{"formula": "ZnLaScO4", "sg": "I4mm", "xc": "GGA-PBE", "average electron effective mass [m₀]": 0.69}
{"formula": "CsAu3Se2", "sg": "P-3m1", "case": "on the lattice of RbAu3Se2", "xc": "GW (G₀W₀@LDA)", "calculated bandgap [eV]": 2.52}
{"formula": "Na4B2O5", "sg": "C2/c", "case": "+2% biaxial strain in the (100) plane, other dimensions held", "xc": "HSE06@PBE", "calculated bandgap [eV]": 5.17}
{"formula": "chalcopyrite MgSiN2", "case": "+1% uniaxial strain along [110]", "xc": "HSE06@PBE", "calculated minimum direct energy gap [eV]": 4.965, "experimental value": "MgSiN2 (Pna21): smallest direct gap = 6.35 eV (film, optical transmittance)"}
{"formula": "GaP", "sg": "R-3m", "case": "+0.5% biaxial strain in the (11-20) plane", "xc": "r²SCAN", "lowest zone-centre optic mode frequency (negative when imaginary) [cm-1]": 77.96, "mean electronic dielectric constant ε_∞": 11.04, "static refractive index n(0) averaged over directions": 3.322, "experimental value": "unstrained GaP (F-43m): electronic permittivity = 9.1 (300 K), refractive index = 3.31 (visible)"}
{"formula": "LaAg2In", "sg": "Fm-3m", "case": "-1.5% biaxial strain in the (110) plane", "xc": "GGA-PBEsol", "density of states within about 0.2 eV of the Fermi energy [states/eV per atom]": 0.397, "mean Fermi velocity ⟨v_F⟩ [10⁵ m/s]": 5.985, "strain energy per atom [meV per atom]": 3.681, "half-trace of the in-plane stress tensor (compression negative) [GPa]": -1.708}
{"formula": "PtCuAl2", "sg": "P2/m", "xc": "revPBE", "calculated bandgap [eV]": 0.00}
{"formula": "Fe3Co4PtNi4", "sg": "Pmm2", "xc": "r²SCAN", "net spin moment [μB per atom]": 1.57}